{"formula": "rhombohedral BiTiF6", "sg": "R-3, No. 148", "case": "-0.75% [0001] uniaxial strain", "xc": "PBEsol", "volume per atom [Å³/atom]": 16}
{"formula": "cubic HfPd7", "sg": "Fm-3m, No. 225", "case": "external pressure of 3 GPa", "xc": "GFN1-xTB (tight binding)", "volume per atom [Å³/atom]": 16}
{"formula": "monoclinic ZrTi2NiSi4", "sg": "Pm, No. 6", "case": "-3.6% equibiaxial strain in (001)", "xc": "PBEsol", "volume per atom [Å³/atom]": 15}
{"formula": "cubic Cs2PoI6", "sg": "Fm-3m, No. 225", "case": "+4.5% equibiaxial strain in (110)", "observed": "unstrained Cs2PoI6 (Fm-3m): volume 45.52 Å³/atom (diffraction)", "xc": "PET-MAD-S 1.6 (machine-learned potential)", "volume per atom [Å³/atom]": 51}
{"formula": "tetragonal NpAsTe", "sg": "P4/nmm, No. 129", "xc": "BEEF-vdW", "volume per atom [Å³/atom]": 26}
{"formula": "SnGe2SSe5", "sg": "Cm", "xc": "rev-vdW-DF2", "volume per atom [Å³/atom]": 24}
{"formula": "tetragonal VN", "sg": "I4/mmm, No. 139", "observed": "VN (Fm-3m): volume 8.79 Å³/atom (diffraction)", "xc": "MACE-MPA-0 (machine-learned potential)", "volume per atom [Å³/atom]": 8}
{"formula": "orthorhombic TaNb5As6", "sg": "Amm2, No. 38", "xc": "PET-OMat-S (machine-learned potential)", "volume per atom [Å³/atom]": 18}